{"formula": "rock-salt SrO", "sg": "Fm-3m", "experiment": "Poisson's ratio 0.235 (isotropic average of measured elastic constants), longitudinal speed of sound 5.77 km/s (rock salt, polycrystal), transverse speed of sound 3.435 km/s (rock salt, single crystal, 298 K, Hill average from single-crystal constants, ultrasonic pulse), Debye temperature 446 K (rock salt, calorimetric, from very high temperature heat capacity)", "xc": "DFT (LDA)", "Poisson's ratio (Hill average)": 0.245, "longitudinal speed of sound in a polycrystal [km/s]": 5.988, "transverse speed of sound in a polycrystal [km/s]": 3.480, "elastic Debye temperature [K]": 452.8}